Calculated properties

crystal; symmetry; case; experimental value; theory; remark; highest phonon wavenumber at q = 0 (without LO–TO splitting) [cm-1]
rhombohedral Ag₂TeF₆; R3̄, No. 148; -; -; rVV10; without LO-TO splitting; 452
cubic Ni₃Ti; Pm3̄m, No. 221; cell parameters taken from TiRh₃; -; PET-OMat-S (machine-learned potential); without LO-TO splitting; 154
Au3Ag2; C2/m; -2.4% biaxial strain in the (001) plane; -; DFT-PBEsol; without LO-TO splitting; 172
trigonal BiSnIn₂Cu; P3m1, No. 156; -; -; DFT-HSE06; without LO-TO splitting; 150
tetragonal YLiTe₂; I4₁/amd, No. 141; -; -; DFT (LDA); without LO-TO splitting; 177
L12 PtCo₃; -; -; -; MACE-MPA-0 (machine-learned potential); without LO-TO splitting; 191
tetragonal NbRb₂F₄; I4/mmm, No. 139; -; -; DFT-r2SCAN; without LO-TO splitting; 498
tetragonal Ga₆AuLa; P4/mmm, No. 123; 5 GPa; -; HSE12s; without LO-TO splitting; 279
rhombohedral AlGa₃P₃Sb; R3m, No. 160; -; -; DFT-r2SCAN; without LO-TO splitting; 448
monoclinic Zn₂Pb₂S₃Te; Pm, No. 6; cell parameters taken from Pb₂Cd₂S₃Te; -; DFT-r2SCAN; without LO-TO splitting; 278
Ga2Al3P2Bi3; R3m; -; -; PET-MAD-S 1.6 (machine-learned potential); without LO-TO splitting; 368
tetragonal CdZnCuMgSe₄; I4̄, No. 82; -; -; DFT-r2SCAN; without LO-TO splitting; 279
orthorhombic Ga₆InAs₅Sb₂; Imm2, No. 44; (001) plane strained biaxially by -2%; -; DFT-PBEsol; without LO-TO splitting; 267
NiAs-type MgTe; -; (112̄0) plane strained biaxially by +1.5%; -; DFT-PBEsol; without LO-TO splitting; 298
trigonal PdKCsC₂; P3m1, No. 156; -; -; DFT-HSE06; without LO-TO splitting; 1911
cubic In₂Ni; Fm3̄m, No. 225; -; -; DFT (LDA); without LO-TO splitting; 189
monoclinic BiGa₃SeTe₅; Cm, No. 8; -; -; rVV10; without LO-TO splitting; 214
rhombohedral Ag₃PtTa₂; R3̄m, No. 166; -; -; EAM (force field); without LO-TO splitting; 296
W2N; P63/mmc; +0.8% biaxial strain in the (0001) plane; -; DFT-r2SCAN; without LO-TO splitting; 565
CdB2SiO6; R-3; on the lattice of CdB2GeO6; -; DFT-PBEsol; without LO-TO splitting; 1189
tetragonal CsHI₂; I4/mcm, No. 140; -; -; DFT-HSE06; without LO-TO splitting; 684
ReCoB2; Amm2; -; -; DFT-r2SCAN; without LO-TO splitting; 742
tetragonal AlHg₃La; I4mm, No. 107; (001) plane strained biaxially by -0.5%; -; DFT-HSE06; without LO-TO splitting; 300
monoclinic SnZnAg₂S₃Se; Cm, No. 8; -; -; DFT-r2SCAN; without LO-TO splitting; 331
trigonal Be₅MgS₂Te₄; P3m1, No. 156; -; -; DFT-r2SCAN; without LO-TO splitting; 611
hexagonal MnCoGe; P63/mmc; +0.8% biaxial strain in the (10-10) plane; -; DFT-PBEsol; without LO-TO splitting; 301
orthorhombic AlGaB₂P₄; Amm2, No. 38; (001) in-plane biaxial strain of -3%, no out-of-plane cell relaxation; -; DFT-PBEsol; without LO-TO splitting; 711
NaCl-type BaSe; -; -; highest zone-centre phonon = 100 cm⁻¹ (infrared reflection TO mode); PET-OMAD-S (machine-learned potential); without LO-TO splitting; 106
Ba2CdWO6; I4/m; -; Ba2CdWO6 (Fm-3m): highest zone-centre phonon = 845 cm⁻¹ (powder, Raman); DFT-HSE06; without LO-TO splitting; 848
monoclinic Ga₂BaO₄; P2₁, No. 4; -; -; DFT-PBEsol; without LO-TO splitting; 765
Rb2AuBi; Cmcm; on the lattice of Rb2AgBi; -; DFT-PBEsol; without LO-TO splitting; 148
triclinic HgHCl; P1, No. 1; -; -; rVV10; without LO-TO splitting; 4267